Computed values

## rhombohedral ordered AlP0.5As0.5 in R3m
PBE+D3(BJ) results
remark: without LO-TO splitting
highest Γ-point phonon frequency: 429 cm^-1

## rhombohedral ordered SnSe0.5Te0.5 in R-3m, constrained to the Pb2SeTe lattice
DFT-PBE results
remark: without LO-TO splitting
highest Γ-point phonon frequency: 114 cm^-1

## orthorhombic ordered Si0.5Sn0.5 in Pmma
DFT-PBE results
remark: without LO-TO splitting
highest Γ-point phonon frequency: 385 cm^-1

## LiZnPSe4 in I-4, on the lattice of LiZnPS4
DFT-PBEsol results
remark: without LO-TO splitting
highest Γ-point phonon frequency: 451 cm^-1

## monoclinic ordered Sn0.5Ge0.25Si0.25 in P2_1/m
DFT-PBEsol results
remark: without LO-TO splitting
highest Γ-point phonon frequency: 365 cm^-1

## orthorhombic ordered Cs0.5K0.5CaP in Pmmm
PET-MAD-S 1.6 (machine-learned potential) results
remark: without LO-TO splitting
highest Γ-point phonon frequency: 283 cm^-1

## La2MnAlO6 in P4/mmm
PET-OMat-S (machine-learned potential) results
remark: without LO-TO splitting
highest Γ-point phonon frequency: 679 cm^-1

## rhombohedral TiBaO3, -1% [0001] uniaxial strain
DFT-PBE results
remark: without LO-TO splitting
highest Γ-point phonon frequency: 528 cm^-1
observed: unstrained TiBaO3 (R3m): highest zone-centre phonon 522 cm⁻¹ (single crystal, Raman scattering)

## CuPt-ordered Ga2PAs in R3m, +1.5% uniaxial strain along [11-20]
PBEsol+D3(BJ) results
remark: without LO-TO splitting
highest Γ-point phonon frequency: 364 cm^-1

## cubic SrTiO3 in Pm-3m
DFT-PBEsol results
remark: without LO-TO splitting
highest Γ-point phonon frequency: 534 cm^-1
observed: highest zone-centre phonon 546 cm⁻¹ (cubic perovskite, earlier experimental reports)

## C15 Pd2Sr in Fd-3m, constrained to the SrRh2 lattice
PET-MAD-S 1.6 (machine-learned potential) results
remark: without LO-TO splitting
highest Γ-point phonon frequency: 256 cm^-1

## orthorhombic Cu7Ag2NiIr2 in Pmm2
MACE-MPA-0 (machine-learned potential) results
remark: without LO-TO splitting
highest Γ-point phonon frequency: 211 cm^-1

## WO3 in Pm-3m, +1% biaxial strain in the (001) plane
DFT-PBE results
remark: without LO-TO splitting
highest Γ-point phonon frequency: 565 cm^-1

## Cs2TlNiF6 in Fm-3m
PET-OMat-S (machine-learned potential) results
remark: without LO-TO splitting
highest Γ-point phonon frequency: 362 cm^-1

## trigonal ZnMgPI in P3m1, biaxial ε∥ = +1.6%, (0001) plane
DFT-PBE results
remark: without LO-TO splitting
highest Γ-point phonon frequency: 350 cm^-1

## cubic Ag2Se in Pn-3m
PBE+D3 results
remark: without LO-TO splitting
highest Γ-point phonon frequency: 277 cm^-1